First-principles data

[MACE-MPA-0 (machine-learned potential)] tetragonal Sc2Ti2Sn2O in I4/mmm, (100) facet, 10.3 Å film: γ_surf = 1.25 J/m²
[DFT-HSE06] rhombohedral LuScC3N6 in R3: density ρ = 3.535 g/cm³, ⟨dNN⟩ = 1.404 Å, cell length a = 6.134 Å, c-axis length = 14.71 Å, mean nearest-neighbour (NN) distance of lutetium for a coordination number of 6 = 2.317 Å, mean nearest-neighbour (NN) distance of scandium for a coordination number of 6 = 2.220 Å
[r²SCAN+rVV10] cubic RhNiAuIn in F-43m, neutral Au vacancy, 32-atom cell: DOS within ~0.4 eV of EF = 0.728 states/eV per atom
[DFT-HSE06] trigonal HfTaN2 in P-3m1 (remark: doubtful: it includes the strain energy of another functional's geometry): enthalpy of formation = -1.11 eV per atom
[EAM (force field)] tetragonal TaW2Mo in P4mm, (110) facet, 6.7 Å film: γ_surf = 2.31 J/m²
[DFT-r2SCAN] VIr in C2/m: volume per atom = 13.7 Å^3/atom; vs experiment: VIr (P4/mmm): volume 13.79 Å³/atom (diffraction)
[MS0] monoclinic Pt4Pd3Al in C2/m: DOS within ~0.4 eV of EF = 0.886 states/eV per atom
[HSEsol] MoSi2-type Au2Al, Mg on the Al site, 1 in 9: DOS within ~0.4 eV of EF = 0.206 states/eV per atom
[r²SCAN+D3(BJ)] orthorhombic ZnSiO3 in Pnma, neutral O vacancy (4-fold site), 40-atom cell, from the pure elements: ΔEf = 6.06 eV
[r²SCAN+D3(BJ)] monoclinic PtTa2S6 in C2/m, Sb on the S site (site 2 of 3), 1 in 18: DOS within ~0.4 eV of EF = 0.195 states/eV per atom
[PBEsol+DMFT] Y2Rh3Si in P63/mmc: calculated band gap = 0.00 eV
[DFT (LDA)] orthorhombic TaNb3S8 in Immm (remark: doubtful: it includes the strain energy of another functional's geometry): mixing enthalpy with respect to P42/mnm NbS2 and P42/mnm TaS2 = -2.268 meV/atom
[DFT-PBEsol] tetragonal Mo2CoNi in I4/mmm, neutral Co vacancy, 32-atom cell: DOS within ~0.4 eV of EF = 0.894 states/eV per atom, spin polarization near EF = 3.67 %, net magnetic moment of the simulation cell (spin only) = 2.499 μ_B, largest local spin magnetic moment μ_spin = 0.393 μ_B
[HSE12] tetragonal Rb2ZrCl4Br2 in I4/m, (101) facet, 17.9 Å film (remark: doubtful: it includes the strain energy of another functional's geometry): γ_surf = 0.05 J/m²
[DFT-r2SCAN] Hf3AlN in Cmcm, Cd substituting for Hf (14-fold site), 1 in 18: ΔE_sub = 2.70 eV
[HSEsol] cubic Cr2Ir in Fd-3m, Sb on the Cr site, 1 in 16: DOS within ~0.4 eV of EF = 0.529 states/eV per atom